Simulation summary

- Ba₂La₂AsP (Imma, #74): HSE03 volume 32.8 Å³ per atom
- AgNCO (Cmcm, #63): DD-r2SCANH calculated band gap 4.68 eV; vs observed: optical gap 4.0 eV (optical)
- GeSi₅ (Imm2, #44): AFQMC cohesive energy 4.635 eV/atom
- titanium(IV) oxide (anatase): rVV10 volume 11.7 Å³ per atom; vs observed: volume 11.37 Å³/atom (298 K, diffraction)